Computed values

| Formula | Symmetry | System | observed | Method | Remark | Result |
|---|---|---|---|---|---|---|
| Sc6In3P2N | C2/m, No. 12 | - | - | GGA-PBEsol | - | longitudinal wave speed cL in a polycrystal 5.347 km s⁻¹; speed of sound (shear waves, polycrystal) 3.005 km s⁻¹; elastic-constant Debye temperature TD 368.3 K |
| TiTaCSe2 | P3m1, No. 156 | - | - | HSE06+D3(BJ) | - | ΔEf -1.03 eV/atom |
| AgCu3O2 | P2, No. 3 | - | - | GGA-PBEsol | without LO-TO splitting | highest-frequency Γ mode without LO–TO splitting 669 cm-1 |
| SrMgZn2H4F4 | Cmmm, No. 65 | - | - | HSE06+BSE | - | refractive index at 589 nm including excitonic effects 1.803 |
| Na2ScInI4Br2 | P-1, No. 2 | - | - | HSE | - | calculated Eg^dir 2.809 eV |
| MnPtCoNi5 | P4/mmm, No. 123 | - | - | SevenNet-0 (machine-learned potential) | - | lowest optical phonon frequency at Γ (imaginary shown as negative) 103.4 cm-1 |
| SrZnC2O6 | R-3 | +0.75% biaxial strain in the (10-10) plane | - | BEEF-vdW | - | V/N 12.3 Å3/atom |
| RbI2 | I4/mmm, No. 139 | - | - | mBEEF | - | ΔEf -1.29 eV/atom |
| ZrSi2 | I4/mmm | - | - | HSE12s | - | electronic DOS in a window of about ±0.2 eV centered on the Fermi energy 0.619 states/eV per atom; average band velocity magnitude at EF 5.816 10⁵ m/s |
| beta-LiAl | Fd-3m, No. 227 | biaxially strained by +2.25% in the (110) plane | - | PET-MAD-S 1.6 (machine-learned potential) | - | strain energy 5.524 meV atom⁻¹; average in-plane stress (tensile positive) 2.415 GPa |
| AlGaTe5 | I-4 | - | - | vdW-DF-C09 | - | ΔEf -0.26 eV/atom |
| Be2CdZn3Se6 | P3m1, No. 156 | - | - | PET-OMat-S (machine-learned potential) | without LO-TO splitting | highest-frequency Γ mode without LO–TO splitting 521 cm-1 |
| SrIn2P2 | R-3m, No. 166 | - | - | OFR2 | - | ΔEf -0.72 eV/atom |
| hexagonal diamond Si | - | +3% (10-10) biaxial strain, out-of-plane dimension fixed | unstrained Si (4-layer polytype, P63/mmc): band gap = 1.2 eV (optical transmission) | LDA | - | calculated energy gap 0.16 eV |
| Cu4TiTe4 | I-42m | at 4 GPa | - | r²SCAN | - | lowest optical phonon frequency at Γ (imaginary shown as negative) 61.07 cm-1; mean high-frequency relative permittivity 12.54; polarization-averaged long-wavelength refractive index 3.542 |
| Fe3InSn2 | P6/mmm, No. 191 | - | - | MACE-MPA-0 (machine-learned potential) | not the ground state | ΔEf 0.04 eV/atom |